First-principles data

When the (100) surface of Mg2ZnSSe2 [Cmc21] (6.2 Å film) is calculated with HSE, the calculated min. direct gap is 3.521 eV. When Zn2Hg2MgTe5(100) surface [I-4m2] (d_slab = 6.7 Å) is calculated with HSEsol, the calculated min. direct gap is 1.651 eV. We ran HSE12s on a sheet of W2Se3Te [Pm] (1 layer) and found that its calculated min. direct gap is 0.474 eV. When WAl2O6(11-20) surface [P-31m] (d_slab = 9.5 Å) is calculated with sX-LDA, the calculated min. direct gap is 3.748 eV. When the (100) surface of MgZn2S3 [I-4m2] (5.8 Å film) is calculated with HSE06@PBE, the calculated min. direct gap is 3.681 eV. When the (001) surface plane of spodumene (AlLiSi2O6) (d_slab = 9.8 Å) is calculated with HSE, the calculated min. direct gap is 5.040 eV. When BiCaO2I(110) surface [Cmcm] (d_slab = 5.2 Å) is calculated with HSE12, the calculated min. direct gap is 4.617 eV. We ran LDA on the (010) surface of ScSeS [P-1] (9.6 Å film) and found that its calculated min. direct gap is 1.558 eV. We ran r²SCAN on MgCa4Te5(11-20) surface [R-3m] (d_slab = 6.6 Å) and found that its calculated min. direct gap is 1.312 eV. We ran HSE on SnGeSeTe [R3m] and found that its calculated min. direct gap is 0.410 eV and its orientationally averaged effective hole mass (harmonic average) is 0.085 m_0. When AgYOSe(11-20) surface [R-3m] (d_slab = 3.9 Å) is calculated with HISS, the calculated min. direct gap is 2.736 eV. In the lab, In3PAs2 (alloy, F-43m) shows a band gap of 0.7 eV (0 K, transmission edge and photoluminescence). When In3PAs2 [Imm2] is calculated with HSE, the calculated min. direct gap is 0.685 eV.